| Crystal | Symmetry | Case | lab value | Method | Remark | Result |
|---|---|---|---|---|---|---|
| K₂Pb₂Te₃ | No. 199 | - | - | HSE | - | calculated band gap 1.4 eV |
| tungsten diselenide | No. 194 | Cdᵢ defect | - | r²SCAN+rVV10, against HSE06's band edges | relaxed again to a volume 9% larger than its try's | defect's donor level, below the conduction-band bottom 0.56 eV; defect's deepest level, from the nearer band edge 0.63 eV |
| molybdenum(III) oxide(011̄2) | No. 167 | - | - | r²SCAN | - | surface energy 1.9 J/m² |
| PtZn₇Ge₈As₁₂P₄ | No. 1 | - | - | r²SCAN | - | shear modulus 33 GPa; Young's modulus 87 GPa |
| beta-indium(III) sulfide | - | - | volume 23.49 Å³/atom (293 K, diffraction) | HSE | - | volume 24 Å³ per atom |
| LiSnTe₂ | No. 15 | - | - | r²SCAN+rVV10 | - | energy of formation -0.6 eV per atom |
| monoclinic terbium oxyhydroxide | - | - | - | r²SCAN | - | density-of-states mass of the electrons 0.47 mₑ; density-of-states mass of the holes 2.27 mₑ; electrons' least distance to the next band, among the states near their edge 0.49 eV; electron mass in the lightest direction 0.39 mₑ; electron mass in the heaviest direction 0.57 mₑ; distance from the electrons' edge to the other spin's 0.00 eV |
| La17FeSn6O36 | P1 | - | - | r²SCAN | - | volume 17 Å³ per atom |
| AlGeO₃ | No. 162 | - | - | evGW0 | - | calculated band gap 6.5 eV |
| Na₆Hf₂O₇ | No. 2 | - | - | r²SCAN+rVV10 | - | calculated band gap 3.3 eV |
| Ba₂Sn | No. 62 | - | - | r²SCAN | - | density 4.90 g/cm³; energy above competing phases -64 meV/atom; cohesive energy 3.21 eV/atom |
| ordered TiGa₀.₅Al₀.₅ | No. 123 | - | - | r²SCAN | - | volume 16 Å³ per atom |
| L21 PrAu₂In | - | - | - | GGA-PBEsol | - | density 12.30 g/cm³; energy above competing phases -22 meV/atom; states at Fermi level 0.37 per eV per atom |
| SrHfSb₂ | No. 166 | - | - | r²SCAN | - | net moment 0.0 μB per atom |
| Sc2Ni2Cu | Immm | - | - | r²SCAN | - | net moment 0.0 μB per atom |
| La₆Sn₃O₂ | No. 139 | - | - | r²SCAN+rVV10 | - | bulk modulus 64 GPa |
| Ag₂HgGeTe₂Se₂ | No. 5 | - | - | r²SCAN+rVV10 | - | density 6.59 g/cm³; energy above competing phases 30 meV/atom; cohesive energy 2.83 eV/atom |
| ordered Mg₀.₂₅Cd₀.₅Zn₀.₂₅Se | No. 82 | - | - | fully quasi-harmonic phonons in HSE06 (with r²SCAN's k-mesh correction) | - | mean linear thermal expansion at 300 K in the full quasi-harmonic approximation by HSE06 6.7 10⁻⁶/K |
| Hf3MnRu4 | P4/mmm | - | - | r²SCAN | - | net moment 0.0 μB per atom |
| Ti₄GeN₃ | No. 194 | - | - | r²SCAN+rVV10 | - | volume 11 Å³ per atom |
| MnIr₂ | No. 8 | - | - | r²SCAN | - | root-mean-square Fermi velocity 3.24 10⁵ m/s; plasma frequency along a 2.60 eV; plasma frequency along b 4.56 eV; plasma frequency along c 2.75 eV |
| brownmillerite-type Sr₂MnGaO₅ | - | - | - | r²SCAN | - | density 5.27 g/cm³; energy above competing phases 1 meV/atom; cohesive energy 5.27 eV/atom |
| LaAuAs₂ | No. 42 | - | - | r²SCAN | - | net moment 0.0 μB per atom |
| YbAgS₂(100) | No. 141 | - | - | r²SCAN+rVV10 | - | work function 4.9 eV |
| Cu₃MgFe₂O₈ | No. 166 | - | - | r²SCAN+U | - | energy of formation -1.3 eV per atom |
| Rb₆PdSi₂(101̄7) | No. 166 | - | - | r²SCAN | - | surface energy 0.2 J/m² |
| FeAsS | P21/c | - | bulk modulus 123 GPa (powder, synchrotron X-ray diffraction in a diamond anvil cell to 28.2 GPa) | r²SCAN+rVV10 | - | bulk modulus 158 GPa |
| hafnium germanate | No. 88 | - | - | r²SCAN | - | hole mass in the heaviest direction 29.14 mₑ; holes' distance to the next band at their edge 0.00 eV; holes' least distance to the next band, among the states near their edge 0.00 eV; distance from the holes' edge to the other spin's 0.00 eV |
| vysotskite (PdS) | P42/m | Cl on S's site | - | a hydrogen-like model (on r²SCAN's band mass) | a hydrogen-like estimate | dopant donor level below the conduction-band bottom 0.02 eV; defect's deepest level, from the nearer band edge 0.02 eV |
| kusachiite (copper bismuth oxide) | - | - | density 8.56 g/cm³ | r²SCAN | - | density 8.58 g/cm³; energy above competing phases -25 meV/atom; cohesive energy 3.99 eV/atom |
| tetragonal molybdenum monoboride | - | - | formation enthalpy -104 kJ/mol (at 298 K) | r²SCAN | - | energy of formation -0.5 eV per atom |
| Ti₆ON₅ | No. 12 | - | - | r²SCAN | - | net moment 0.0 μB per atom |